- zinc blende InN, -1.2% biaxial strain in the (001) plane: HSE06 theoretical electronic band gap 0.48 eV [expt.: unstrained InN (zincblende, F-43m): band gap = 0.61 eV (direct)]
- hexagonal VTe2 (space group P63mc, no. 186): rVV10+SOC theoretical electronic band gap 0.00 eV
- Ca6InGaO2 (space group Fm-3m), at 4 GPa: HSE06 theoretical electronic band gap 0.00 eV
- Sr2TeI2 (space group P-3m1), +2% biaxial strain in the (0001) plane: HSE06+D3 theoretical electronic band gap 3.64 eV
- 6H-SiC, +0.8% biaxial strain in the (0001) plane: DD-PBE0 theoretical electronic band gap 2.90 eV [expt.: unstrained SiC (6H, P63mc): band gap = 2.9 eV (300 K, indirect)]
- Sc2GaP (space group Cmcm), -1% biaxial strain in the (001) plane: HSE06 theoretical electronic band gap 0.00 eV
- Ag8Ge (space group I4/mmm): optB88-vdW theoretical electronic band gap 0.00 eV
- CsMgAgTe2 (space group I-4m2): HSE06 theoretical electronic band gap 2.46 eV
- tetragonal TaNi6Ga (space group P4/mmm, no. 123): HSE06 theoretical electronic band gap 0.00 eV
- tetragonal Tl2AsBi (space group I-42d, no. 122): HSE06 theoretical electronic band gap 0.00 eV
- trigonal ordered Mo0.5W0.5Se1.5Te0.5 (space group P3m1, no. 156): PBEsol+DMFT theoretical electronic band gap 0.83 eV
- B20 RuSi: HSE06 theoretical electronic band gap 0.76 eV [expt.: band gap = 0.26 eV (electrical transport)]
- rhombohedral GeCdZn5Se7 (space group R3m, no. 160): PBEsol theoretical electronic band gap 0.68 eV
- monoclinic Mg3ZrTi2N6 (space group C2/m, no. 12): HSE06 theoretical electronic band gap 1.54 eV
- rhombohedral La2Rh3Au (space group R-3m, no. 166): mBEEF theoretical electronic band gap 0.00 eV
- Sc2InGaN4 (space group Cmmm), +3.6% biaxial strain in the (100) plane: r²SCAN theoretical electronic band gap 0.29 eV